Task: estimate the r2SCAN result for Ge3Si3N8 in Pm.
Answer: mean atomic volume 11.3 Å³/atom

Q: What does SevenNet-l3i5+D3(BJ) (machine-learned potential) give for ZnGeN2 in R3m?
A: The mean atomic volume is 11.7 Å³/atom.
As measured, ZnGeN2 (Pna21) has a volume of 11.40 Å³/atom (diffraction).

Q: What does MACE-MPA-0 (machine-learned potential) give for Na2SeO in P4/mmm?
A: The mean atomic volume is 16.0 Å³/atom.

Q: What does SevenNet-l3i5+D3(BJ) (machine-learned potential) give for ScInO3 in R-3?
A: The mean atomic volume is 12.4 Å³/atom.

Q: What does SevenNet-0 (machine-learned potential) give for NiAgIn4 in I422?
A: The mean atomic volume is 21.2 Å³/atom.

Q: What does PBE give for ScGaN2 in P3m1?
A: The mean atomic volume is 13.2 Å³/atom.

Task: estimate the PET-OMAD-S (machine-learned potential) result for NaLiGe2Si2N6 in Cm.
Answer: mean atomic volume 11.1 Å³/atom

Q: What does PBEsol give for Cd4SO3 in P-43m?
A: The mean atomic volume is 17.9 Å³/atom.

Task: estimate the PBE result for In4AlGaAs3Sb3 in Cm.
Answer: mean atomic volume 30.6 Å³/atom

Task: estimate the PBE result for AlGa3N4 in Cm.
Answer: mean atomic volume 11.5 Å³/atom

Task: estimate the LDA result for rhombohedral Sb2Se3 in R-3m.
Answer: mean atomic volume 25.6 Å³/atom
As measured, Sb2Se3 (Pnma) has a volume of 26.92 Å³/atom (diffraction).

Task: estimate the r2SCAN result for InAlO3 in R3m.
Answer: mean atomic volume 10.9 Å³/atom

Q: What does rev-vdW-DF2 give for CsSrBrCl2 in P4mm?
A: The mean atomic volume is 38.5 Å³/atom.

Q: What does EAM (force field) give for Ta3WMo2 in Amm2?
A: The mean atomic volume is 16.7 Å³/atom.

Q: What does PET-OMat-S (machine-learned potential) give for SnGe in P63mc?
A: The mean atomic volume is 30.1 Å³/atom.

Task: estimate the PBE+D3(BJ) result for Sb2Te3 in R-3m.
Answer: mean atomic volume 31.5 Å³/atom
In experiments on Sb2Te3 (R-3m), the volume is 31.97 Å³/atom (302 K, diffraction).

Q: What does PBE+D3(BJ) give for Bi2S2BrCl in Pmn21?
A: The mean atomic volume is 26.0 Å³/atom.

Task: estimate the PET-MAD-S 1.6 (machine-learned potential) result for Ga6NP2As3 in Cm.
Answer: mean atomic volume 19.8 Å³/atom

Q: What does EAM (force field) give for Zr2PtCu in P4/mmm?
A: The mean atomic volume is 18.0 Å³/atom.

Q: What does PBE give for cubic antiperovskite Ca3NP?
A: The mean atomic volume is 21.1 Å³/atom.
Experiment gives Ca3NP (Pm-3m) a volume of 21.16 Å³/atom (diffraction).

Q: What does PET-OMat-S (machine-learned potential) give for Pt2HgTe3 in P-3m1?
A: The mean atomic volume is 25.6 Å³/atom.

Task: estimate the LDA result for Ti2Nb2CN3 in I4/mmm.
Answer: mean atomic volume 9.9 Å³/atom

Q: What does PBE give for CdSnO2 in Cm?
A: The mean atomic volume is 19.6 Å³/atom.

Task: estimate the PBE+D3(BJ) result for SnSeTe in P3m1.
Answer: mean atomic volume 27.1 Å³/atom